Calculated properties

Nb₂WCo₄Ag in Pmmm, under uniaxial strain of +1.5% in the [100] direction by OFR2 → electronic DOS in a window of about ±0.2 eV centered on the Fermi energy 0.894 states/eV per atom
CrRh₄ in I4/m, -1% (001) biaxial strain by DFT (r2SCAN) → electronic DOS in a window of about ±0.2 eV centered on the Fermi energy 0.934 states/eV per atom, DOS spin polarization near E_F 25.68 %, max. atomic spin moment m_s 2.882 μB, strain energy 3.478 meV per atom, average in-plane stress (tensile positive) -3.951 GPa
Ba₅Sn in P4/mmm by PBEsol+D3(BJ) → electronic DOS in a window of about ±0.2 eV centered on the Fermi energy 1.495 states/eV per atom
WMo₂Ru₃ in P-6m2 by DFT-LDA → electronic DOS in a window of about ±0.2 eV centered on the Fermi energy 0.904 states/eV per atom
MnRu3Co in I4mm, on the lattice of MnFe3Co by hybrid DFT (HSE06) → electronic DOS in a window of about ±0.2 eV centered on the Fermi energy 0.455 states/eV per atom, DOS spin polarization near E_F 2.90 %, max. atomic spin moment m_s 3.445 μB
Rh₇Li in Fm-3m by hybrid DFT (HSE06) → electronic DOS in a window of about ±0.2 eV centered on the Fermi energy 0.595 states/eV per atom, Hill shear modulus 145.5 GPa, polycrystalline Young's modulus (Hill) 365.9 GPa, single-crystal elastic constant C11 394.6 GPa, single-crystal elastic constant C12 179.6 GPa, single-crystal elastic constant C44 178.2 GPa
MnCu₄ZnInGa in P4/mmm by DFT (r2SCAN) → electronic DOS in a window of about ±0.2 eV centered on the Fermi energy 0.306 states/eV per atom, DOS spin polarization near E_F -19.92 %, max. atomic spin moment m_s 3.804 μB
Nb₂Ta₅ in R-3m, lattice fixed to that of Nb₂W₅ by AM05 → electronic DOS in a window of about ±0.2 eV centered on the Fermi energy 1.230 states/eV per atom
TiNiSi₂ in Pmn2₁ by hybrid DFT (HSE06) → electronic DOS in a window of about ±0.2 eV centered on the Fermi energy 0.202 states/eV per atom
Y₂Re₂CSi₂ in C2/m, under 9 GPa pressure by DFT (r2SCAN) → electronic DOS in a window of about ±0.2 eV centered on the Fermi energy 0.498 states/eV per atom
Rh₃IrAl₄ in P4/mmm, +1% (110) biaxial strain by DFT-LDA → electronic DOS in a window of about ±0.2 eV centered on the Fermi energy 0.324 states/eV per atom
AgPd₂Zn in P4/mmm, starting from the P4/mmm structure by DFT-LDA → electronic DOS in a window of about ±0.2 eV centered on the Fermi energy 0.240 states/eV per atom, Hill shear modulus 52.52 GPa, polycrystalline Young's modulus (Hill) 143.5 GPa, energy relative to the Fm-3m phase -52.05 meV per atom, Voigt-Reuss-Hill Poisson ratio ν_VRH 0.367, longitudinal wave speed c_L in a polycrystal 4.702 km s⁻¹
HfTiVSe₆ in Cm, under uniaxial strain of -3% in the [010] direction by rev-vdW-DF2 → electronic DOS in a window of about ±0.2 eV centered on the Fermi energy 0.535 states/eV per atom, DOS spin polarization near E_F 54.51 %, max. atomic spin moment m_s 0.918 μB, strain energy 6.200 meV per atom, uniaxial tensile stress (negative in compression) -2.995 GPa
Mn₃Sn in P6₃/mmc by DFT (PBEsol) → electronic DOS in a window of about ±0.2 eV centered on the Fermi energy 1.038 states/eV per atom, DOS spin polarization near E_F 21.53 %, max. atomic spin moment m_s 1.657 μB, E_MAE (easy axis > 0) -0.079 meV per atom, magnetocrystalline anisotropy energy density (positive for an easy axis) -0.951 MJ/m³, orbital moment m_orb of the most strongly magnetic element 0.020 μB; vs experimental value: ordered moment = 3 μB (for Mn, by neutron diffraction)
Cr₄BC in I422, +1.6% (001) biaxial strain by M11-L → electronic DOS in a window of about ±0.2 eV centered on the Fermi energy 0.754 states/eV per atom
Ti₂CoAl₅ in C2/m by DFT (r2SCAN) → electronic DOS in a window of about ±0.2 eV centered on the Fermi energy 0.577 states/eV per atom, Hill shear modulus 67.36 GPa, polycrystalline Young's modulus (Hill) 171.2 GPa, Voigt-Reuss-Hill Poisson ratio ν_VRH 0.271, longitudinal wave speed c_L in a polycrystal 7.297 km s⁻¹, v_t (polycrystal) 4.090 km s⁻¹